With PET-OMat-S (machine-learned potential), we obtain for HgPbS2 (space group Cm) a V/N of 30.6 Å3/atom. Calculations on Mg2Zn2S3Te (space group P3m1) with GGA-PBEsol yield a V/N of 23.0 Å3/atom. With r2SCAN+SOC, we obtain for LaRu2Si2N (space group I4/mmm) a V/N of 16.0 Å3/atom. Calculations on LaCuS2 (space group Pmma) with HSE yield a V/N of 24.8 Å3/atom. In the lab, LaCuS2 (P21/c) shows a volume of 20.70 Å³/atom (diffraction). With r²SCAN, we obtain for Ga3AlPBi3 (space group Pmm2) a V/N of 28.6 Å3/atom. With PET-OMAD-S (machine-learned potential), we obtain for titanium orthosilicate (space group Cmmm) a V/N of 9.1 Å3/atom. With OFR2, we obtain for B19 MoPt (+0.5% [001] uniaxial strain) a V/N of 15.0 Å3/atom. With MS0, we obtain for cubic zinc monoselenide a V/N of 22.5 Å3/atom. When ZnSe (F-43m) is measured, the volume is 22.76 Å³/atom (diffraction). Calculations on HgGaSe (space group P-6m2) with LDA yield a V/N of 24.4 Å3/atom. With HSEsol, we obtain for AlNb2W3 (space group P2/m) a V/N of 16.0 Å3/atom. Calculations on NaRb2TlF6 (space group R-3) (-2.25% biaxial strain in the (0001) plane) with r²SCAN yield a V/N of 16.6 Å3/atom. Calculations on Nb2Mo4RuPt (space group Pmmm) with GGA-PBEsol yield a V/N of 15.6 Å3/atom. Calculations on GeNb2SiSb2 (space group P-4m2) with r2SCAN+D3(BJ) yield a V/N of 18.4 Å3/atom. Calculations on AgZrZn2 (space group P4/mmm) with r2SCAN+SOC yield a V/N of 16.9 Å3/atom. With MACE-MPA-0 (machine-learned potential), we obtain for Sr6Bi3IBr2 (space group C2/m) (+1.5% isotropic strain within the (001) plane) a V/N of 41.1 Å3/atom. With MACE-MPA-0 (machine-learned potential), we obtain for MgTaZn2 (space group Fm-3m) a V/N of 15.9 Å3/atom.